- Y2SbTe in P4/mmm, As_{Sb} center, 1 in every 8 substituted: r2SCAN+SOC (remark: doubtful) electronic density of states near the Fermi level (within about 0.4 eV) 0.354 states/eV per atom
- Sn4GeSiC2 in Pm: HSE06 electronic density of states near the Fermi level (within about 0.4 eV) 0.157 states/eV per atom
- AgF2 in Pbcn, (010) surface, 5.3 Å film: HSE06 theoretical min. direct gap 0.569 eV; vs expt.: bulk AgF2 (alpha-AgF2, Pbca): band gap 2.2 eV (ceramic, spectroscopic ellipsometry)
- BiMg8(100) in I4/mmm, slab thickness = 14.6 Å: r2SCAN+SOC (remark: doubtful: it includes the strain energy of another functional's geometry) surface energy 0.7 J/m²
- beta-nickel monoaluminide, Mg_{Al} center, 1 in every 16 substituted: r2SCAN lattice parameter a 2.869 Å, average of the 8 shortest interatomic distances from the doping site 2.539 Å, lattice volume change on a per-atom basis 0.873 %
- Al6C3N2 in R-3m, In_{Al} center (next to 1 N), x_In = 4.17%: HISS theoretical widest gap in the density of states around EF 0.975 eV, theoretical electronic gap between occupied and empty levels 0.975 eV
- La5PSe4 in I4/mmm, V_{Se}^× center (site 1 of 2), cell size N_atoms = 30: r2SCAN average outward movement of the atoms coordinating the defect site -0.009 Å, displacement d_max of the most displaced host atom 0.044 Å
- TiZrN(001) in C2/m, slab thickness = 19.7 Å: HSE12s (remark: doubtful: it includes the strain energy of another functional's geometry) surface energy 1.9 J/m²
- PtCaP(110) in Pmc21, slab thickness = 3.8 Å: rev-vdW-DF2 theoretical min. direct gap 0.606 eV
- ZnCd2SSe2(11-20) in P3m1, slab thickness = 8.3 Å: HSE06 surface energy 0.3 J/m²
- CdZrF6 in Fm-3m, (001) surface, 4.2 Å film: HSEsol theoretical min. direct gap 6.558 eV
- MgLa2Co2 in P4/mbm, (100) surface, 10.9 Å film: rVV10 vacuum work function 2.6 eV